{"formula": "NbNO", "sg": "No. 109", "case": "(001) plane strained biaxially by +3%", "xc": "DFT (PBEsol)", "out-of-plane strain normal to (001) [%]": -3.922}
{"formula": "Ga3AlP2Sb2", "sg": "No. 38", "xc": "DFT (PBEsol)", "remark": "doubtful: the gap is so narrow that the bands may be inverted", "conduction-band effective mass [m₀]": 0.06}
{"formula": "WSTe", "sg": "No. 160", "case": "(0001) plane strained biaxially by +0.5%", "xc": "HSE06@PBE", "calculated lowest direct bandgap [eV]": 2.000}
{"formula": "lanthanum yttrium oxide", "sg": "No. 12", "case": "-3% equibiaxial strain in (001), other strain components zero", "xc": "DFT (PBEsol)", "mh* (harmonic average over directions) [m₀]": 1.963, "ΔE vs. the undeformed cell [meV/atom]": 30.46, "mean in-plane normal stress in the tension-positive convention [GPa]": -11.44}
{"formula": "Mo4SSe7", "sg": "No. 156", "case": "-3.6% equibiaxial strain in (0001), other strain components zero", "xc": "PBE+D3(BJ)", "ΔE vs. the undeformed cell [meV/atom]": 40.42, "mean in-plane normal stress in the tension-positive convention [GPa]": -9.815}
{"formula": "Hf2CoNi2Si4", "sg": "Imm2", "case": "at 3 GPa", "xc": "DFT (PBE)", "first-shell Ni bond distance (max.) [Å]": 2.758, "relative volume change [%]": -2.406}
{"formula": "YScInN3", "sg": "C2/m", "case": "at 16 GPa", "xc": "DFT (r2SCAN)", "first-shell Sc bond distance (max.) [Å]": 2.310, "relative volume change [%]": -7.181}
{"formula": "Cd4HgS5", "sg": "Imm2", "case": "+3% biaxial strain in the (001) plane", "xc": "WC", "remark": "doubtful: it includes the strain energy of another functional's geometry", "ΔE vs. the undeformed cell [meV/atom]": 5.829}
{"formula": "VReS2Se2", "sg": "No. 156", "xc": "PBE+D3(BJ)", "net magnetization [μB/atom]": 0.04}
{"formula": "CoNi2WO6", "sg": "R3", "case": "at 8 GPa", "xc": "PBEsol+U", "calculated energy band gap [eV]": 0.00}
{"formula": "Pb2HfTiO6", "sg": "No. 99", "case": "(110) plane strained biaxially by +0.8%", "xc": "MACE-MPA-0 (machine-learned potential)", "cell volume per atom [Å^3/atom]": 14.1}
{"formula": "Cd4S3Se", "sg": "No. 215", "xc": "LDA+SOC", "calculated energy band gap [eV]": 0.52}
{"formula": "Sr2HfZrO6", "sg": "No. 124", "xc": "DFT (PBE)", "remark": "doubtful: it includes the strain energy of another functional's geometry", "ΔHf [eV/atom]": -3.44}
{"formula": "La2FeCoSi2", "sg": "No. 115", "case": "(001) plane strained biaxially by -0.75%", "xc": "DFT (PBEsol)", "out-of-plane strain normal to (001) [%]": 0.806}
{"formula": "rock-salt zirconium nitride", "sg": "No. 225", "case": "(110) plane strained biaxially by +4.5%", "xc": "SevenNet-l3i5 (machine-learned potential)", "cell volume per atom [Å^3/atom]": 13.0, "observed": "unstrained ZrN (Fm-3m): volume = 11.99 Å³/atom (diffraction)"}
{"formula": "WAg", "sg": "Pm-3m", "xc": "DFT (r2SCAN)", "DOS near EF (about ±0.2 eV) [states/eV per atom]": 1.172, "mean carrier speed at the Fermi energy [10⁵ m/s]": 3.919}
{"formula": "Hf3V2", "sg": "No. 156", "xc": "MACE-MPA-0 (machine-learned potential)", "cell volume per atom [Å^3/atom]": 19.1}
{"formula": "copper stannate", "sg": "No. 12", "xc": "rSCAN", "DOS near EF (about ±0.2 eV) [states/eV per atom]": 0.303, "spin polarization P close to the Fermi level [%]": -99.96, "largest local spin magnetic moment μ_spin [Bohr magnetons]": 0.626}
{"formula": "dinickel silicide", "sg": "No. 225", "xc": "DFT (PBE)", "ΔHf [eV/atom]": -0.40, "observed": "Ni2Si (Pnma): formation enthalpy = -0.486 eV/atom (thermochemical value of Oelsen and Samson-Himmelstjerna)"}
{"formula": "NaSnN", "sg": "No. 186", "case": "-2% axial strain in the [0001] direction", "xc": "GW (G0W0 from PBE)", "calculated lowest direct bandgap [eV]": 1.856}
{"formula": "W3MoO12", "sg": "Pmm2", "case": "-4.5% biaxial strain in the (001) plane", "xc": "HSE06@PBE", "calculated lowest direct bandgap [eV]": 1.894}
{"formula": "Li2SrTaNbO7", "sg": "Cmmm", "xc": "MACE-MPA-0 (machine-learned potential)", "ΔHf [eV/atom]": -2.87}
{"formula": "Mn2SSe", "sg": "P3m1", "xc": "DFT (PBEsol)", "remark": "not the ground state", "cell parameter a [Å]": 4.023, "length of lattice vector c [Å]": 6.537, "density [g/cm^3]": 4.003, "mean nearest-neighbor separation [Å]": 2.426, "shortest Mn–X distance (X in the first shell) [Å]": 2.392, "first-shell Mn bond distance (max.) [Å]": 2.541}
{"formula": "B4N3P", "sg": "Pmm2", "xc": "DFT (r2SCAN)", "remark": "doubtful", "mh* (harmonic average over directions) [m₀]": 0.416}
{"formula": "stannite-type copper cadmium tin selenide", "case": "(001) plane strained biaxially by +1%", "xc": "DFT (PBE)", "calculated energy band gap [eV]": 0.00, "observed": "unstrained Cu2CdSnSe4 (I-42m): band gap = 0.96 eV"}
{"formula": "TaPtS4", "sg": "No. 10", "xc": "r2SCAN+D3(BJ)", "calculated energy band gap [eV]": 0.00}
{"formula": "AlGaN2", "sg": "No. 166", "xc": "DFT (PBE)", "elastic stiffness c33 [GPa]": 559.0, "elastic stiffness c44 [GPa]": 132.9, "Hill-averaged Poisson ratio": 0.214, "longitudinal wave velocity of the polycrystalline aggregate [km s⁻¹]": 8.874, "transverse elastic wave velocity in the polycrystal [km s⁻¹]": 5.353, "Debye temperature (elastic) [K]": 844.3}
{"formula": "HgPbSSe", "sg": "No. 25", "xc": "DFT-LDA", "remark": "without LO-TO splitting", "ω_max(Γ) [cm-1]": 227}
{"formula": "GaAlBi2", "sg": "No. 156", "case": "-4.5% axial strain in the [0001] direction", "xc": "DFT (PBE)", "DOS near EF (about ±0.2 eV) [states/eV per atom]": 0.067, "ΔE vs. the undeformed cell [meV/atom]": 16.05, "uniaxial tensile stress (negative in compression) [GPa]": -3.440}
{"formula": "alpha-tin", "sg": "No. 227", "case": "under 2 GPa", "xc": "DFT (r2SCAN)", "calculated energy band gap [eV]": 0.00, "observed": "Sn (α, Fd-3m) at ambient pressure: band gap = 0.0 eV (300 K)"}
{"formula": "CdSnS3", "sg": "No. 155", "xc": "DFT (PBEsol)", "cell volume per atom [Å^3/atom]": 22.0}
{"formula": "HfSnTe4", "sg": "No. 82", "case": "(001) plane strained biaxially by -1.2%", "xc": "DFT (PBEsol)", "remark": "doubtful: the gap is so narrow that the bands may be inverted", "conduction-band effective mass [m₀]": 0.60}